NaInTe2 (I4/mcm) by HSE06 -> calculated minimum direct band gap 1.59 eV, density 5.16 g/cc, energy relative to competing phases 19 meV per atom
Sb2S3 (Cm) by HSE06+D3 -> calculated minimum direct band gap 0.75 eV, density 4.43 g/cc, energy relative to competing phases 103 meV per atom; vs experiment: Sb2S3 (Pnma): smallest direct gap 1.72 eV (single crystal, optical absorption), density 4610 kg/m³
Cs4Fe2O3Te2 (P-3m1) by HSE06 -> calculated minimum direct band gap 3.26 eV, density 4.16 g/cc
Na₃BeCl₅ (Fm3̄m) by HSE06 -> calculated minimum direct band gap 5.71 eV
Ba₃Dy₄O₉ (P3) by HSE06 (remark: 4f levels left out) -> calculated minimum direct band gap 5.07 eV
RbLaS2 (R-3m) by HSE06 -> calculated minimum direct band gap 3.78 eV, density 3.89 g/cc, energy relative to competing phases -154 meV per atom
TaOCl3 (P42/mnm) by HSE06 -> calculated minimum direct band gap 4.41 eV
cubic cadmium(II) telluride by HSE06 -> calculated minimum direct band gap 1.55 eV; vs experiment: band gap 1.44 eV
AgAl₂Cl₇ (C2) by HSE06 -> calculated minimum direct band gap 5.41 eV
Ba₂BiScO₆ (Fm3̄m) by r²SCAN -> calculated minimum direct band gap 2.43 eV
AgBi₂O₂Cl₃ (I4/mmm) by r2SCAN+rVV10 -> calculated minimum direct band gap 2.23 eV
tetradymite-type Sb2Te2Se (R-3m) by PBE -> calculated minimum direct band gap 0.25 eV; vs experiment: band gap 0.34 eV (296 K, optical transmission)